Computed values

Ta2NbPO10 (No. 38) / r2SCAN+D3(BJ) / calculated minimum direct band gap 3.750 eV
InGa2Sb3 (No. 44) / PET-OMat-S (machine-learned potential) / bulk modulus K 41 GPa
In6AlP5As2 (No. 160), +1.5% biaxial strain in the (0001) plane / GFN1-xTB (tight binding) / energy relative to the unstrained structure 3.819 meV atom⁻¹ / mean biaxial stress (tension positive) 1.563 GPa
SnSi3C4 (No. 215), +1% uniaxial strain along [111] / DFT-LDA / calculated minimum direct band gap 1.711 eV
TaAs (No. 109) / SCAN (remark: doubtful: it includes the strain energy of another functional's geometry) / formation energy from the elements -0.57 eV/atom
tetragonal KNbO3 / PW91 / calculated energy band gap 1.62 eV
CdHfO3 (No. 62) / GGA-PBEsol (remark: doubtful) / mean nearest-neighbour distance 2.118 Å / b lattice parameter 7.967 Å / average Hf-site bond length (6 nearest neighbors) 2.088 Å
Sr2ZrTiO6 (No. 87), -3% biaxial strain in the (110) plane / rigid-ion Morse (force field) / cell volume per atom 12.7 A^3/atom
RbBe2BO3F2 (No. 155), on the lattice of KBe2BO3F2 / GGA-PBEsol / electron effective mass 0.54 m_0
Ruddlesden-Popper Ba2ZrO4 (I4/mmm) / GGA-PBE / softest optical mode frequency at q = 0 (negative if unstable) 78.37 cm-1 / mean high-frequency relative permittivity 4.486
Bi6Te5Se (No. 156) / PBE+D3 (remark: doubtful: it includes the strain energy of another functional's geometry) / formation energy from the elements -0.22 eV/atom
Ge2SbBiSe5 (No. 156) / rev-vdW-DF2 / cell volume per atom 25.6 A^3/atom
Cu2SSe (No. 187), at 12 GPa / GGA-PBEsol / mean density of states in a window of roughly ±0.4 eV centred on EF 0.298 states/eV per atom
rock-salt NaF (Fm-3m) / GGA-PBEsol (remark: without LO-TO splitting) / highest-frequency Γ mode without LO–TO splitting 243 cm-1; vs expt.: highest zone-centre phonon = 250.5 cm⁻¹
MgZn3O4 (Pm) / PET-OMat-S (machine-learned potential) / ΔE relative to the Pc configuration -0.093 meV atom⁻¹
EuPdPtAs2 (No. 129), +3% biaxial strain in the (001) plane / GGA-PBE / magnetic moment 1.36 μB/atom